Calculated properties

According to r2SCAN, tetragonal Cd₄TeSeS₂ (I-42m) has a high-frequency dielectric constant ε_∞ (r2SCAN) of 6.34. According to r2SCAN, tetragonal SnSiO₄ (I-4) has a high-frequency dielectric constant ε_∞ (r2SCAN) of 2.46. According to r2SCAN, tetragonal Ca₃Ti₂O₇ (calcium titanium oxide) (I4/mmm) has a high-frequency dielectric constant ε_∞ (r2SCAN) of 4.95. According to r2SCAN, monoclinic Sr₂Zn₂As₃ (strontium zinc arsenide) (C2/m) has a high-frequency dielectric constant ε_∞ (r2SCAN) of 11.14. According to r2SCAN, Hg2Cd2ZnTe5 (I-4m2) has a high-frequency dielectric constant ε_∞ (r2SCAN) of 10.16. At the r2SCAN level, tetragonal Ba₄OF₆ (P4₂/nmc) shows a high-frequency dielectric constant ε_∞ (r2SCAN) of 2.42. According to r2SCAN, rhombohedral Ba₆SnNb₄O₁₈ (barium tin niobium oxide) (R-3m) has a high-frequency dielectric constant ε_∞ (r2SCAN) of 4.51. According to r2SCAN, orthorhombic Sc₂HfO₅ (scandium hafnium oxide) (Cmcm) has a high-frequency dielectric constant ε_∞ (r2SCAN) of 3.88. At the r2SCAN level, Ta2SbO6F (Imma) shows a high-frequency dielectric constant ε_∞ (r2SCAN) of 5.40. At the r2SCAN level, orthorhombic Cs₂TeS₂ (Cmc2₁) shows a high-frequency dielectric constant ε_∞ (r2SCAN) of 4.72. At the r2SCAN level, monoclinic sodium hexatitanate (Na₂Ti₆O₁₃) (C2/m) shows a high-frequency dielectric constant ε_∞ (r2SCAN) of 4.79. According to r2SCAN, orthorhombic Y₃AlSe₆ (yttrium aluminum selenide) (Cmc2₁) has a high-frequency dielectric constant ε_∞ (r2SCAN) of 6.63. At the r2SCAN level, melilite-type dicalcium magnesium disilicate shows a high-frequency dielectric constant ε_∞ (r2SCAN) of 2.75. At the r2SCAN level, hexagonal rubidium tetrafluoroaluminate (RbAlF₄) (P-62m) shows a high-frequency dielectric constant ε_∞ (r2SCAN) of 1.97. According to r2SCAN, trigonal Li₂ZnS₂ (lithium zinc sulfide) (P3m1) has a high-frequency dielectric constant ε_∞ (r2SCAN) of 4.74. As measured, Al0.5Ga0.5N (alloy, P63mc) has an electronic permittivity of 4.4 (film, in the basal plane, infrared ellipsometry). According to r2SCAN, trigonal GaAlN₂ (gallium aluminum nitride) (P3m1) has a high-frequency dielectric constant ε_∞ (r2SCAN) of 4.76. According to r2SCAN, monoclinic GeTe₃ (P2₁/c) has a high-frequency dielectric constant ε_∞ (r2SCAN) of 15.28. According to r2SCAN, hexagonal BiTa₇O₁₉ (bismuth tantalum oxide) (P-6c2) has a high-frequency dielectric constant ε_∞ (r2SCAN) of 5.46. According to r2SCAN, Mg3MoO6 (R3) has a high-frequency dielectric constant ε_∞ (r2SCAN) of 4.25. At the r2SCAN level, orthorhombic CaPb₃Se₄ (calcium lead selenide) (Cmmm) shows a high-frequency dielectric constant ε_∞ (r2SCAN) of 12.15. According to r2SCAN, CsLiZnS2 (I-4m2) has a high-frequency dielectric constant ε_∞ (r2SCAN) of 4.29. At the r2SCAN level, tetragonal PZT 75/25 (Pb₄Zr₃TiO₁₂) (I4mm) shows a high-frequency dielectric constant ε_∞ (r2SCAN) of 5.67. According to r2SCAN, cubic lanthanum zirconate (La₂Zr₂O₇) (Fd-3m) has a high-frequency dielectric constant ε_∞ (r2SCAN) of 4.46. At the r2SCAN level, half-Heusler PdYSb shows a high-frequency dielectric constant ε_∞ (r2SCAN) of 15.70. According to r2SCAN, CaTa2O6 (Pnma) has a high-frequency dielectric constant ε_∞ (r2SCAN) of 4.54. At the r2SCAN level, LaBiO2I2 (Pmma) shows a high-frequency dielectric constant ε_∞ (r2SCAN) of 5.32. At the r2SCAN level, orthorhombic Cs₂CeO₃ (cesium cerium oxide) (Cmc2₁) shows a high-frequency dielectric constant ε_∞ (r2SCAN) of 3.57. At the r2SCAN level, chalcopyrite SnMgAs₂ shows a high-frequency dielectric constant ε_∞ (r2SCAN) of 9.72. At the r2SCAN level, tetragonal CuCd₂GaTe₄ (copper cadmium gallium telluride) (I-4) shows a high-frequency dielectric constant ε_∞ (r2SCAN) of 9.39. According to r2SCAN, tetragonal Cu₄TiTe₄ (copper titanium telluride) (I-42m) has a high-frequency dielectric constant ε_∞ (r2SCAN) of 11.85. At the r2SCAN level, monoclinic sodium zinc orthosilicate (Na₂ZnSiO₄) (Pc) shows a high-frequency dielectric constant ε_∞ (r2SCAN) of 2.64. At the r2SCAN level, rhombohedral Ga₂SrSb₂O₇ (R32) shows a high-frequency dielectric constant ε_∞ (r2SCAN) of 3.43.